Calculated properties

1. PdSe (P42/mbc): SCAN unit-cell edge length a 11.634 Å, cell length c 7.028 Å; vs measured: a = 11.565, c = 6.998 Å
2. hcp Ru (#194): optB88-vdW unit-cell edge length a 2.724 Å, cell length c 4.295 Å; vs measured: a = 2.706, c = 4.282 Å (hcp, 293 K)
3. Cu2ZnSiS4 (#31): LDA unit-cell edge length a 7.202 Å, lattice parameter b 6.285 Å, cell length c 6.014 Å; vs measured: a = 7.437, b = 6.4, c = 6.139 Å (296 K, diffraction, on the paper's own axes)
4. YCu (#221): PBEsol unit-cell edge length a 3.426 Å; vs measured: a = 3.476 Å (CsCl type, 298 K)
5. double perovskite Ba2EuSbO6: r2SCAN+D4 unit-cell edge length a 8.496 Å; vs measured: a = 8.489 Å
6. sylvanite AgAuTe4: HSEsol unit-cell edge length a 8.887 Å, lattice parameter b 4.503 Å, cell length c 10.055 Å, unit-cell angle β 124.02 °; vs measured: b = 4.478 Å (X-ray structure refinement, on the paper's own axes)
7. red lead (Pb3O4): revTPSS unit-cell edge length a 8.898 Å, cell length c 6.696 Å; vs measured: a = 8.806, c = 6.564 Å (tetragonal)
8. NaYbS2 (#166): LAK unit-cell edge length a 3.969 Å, cell length c 19.521 Å; vs measured: a = 3.901, c = 19.736 Å (293 K, diffraction)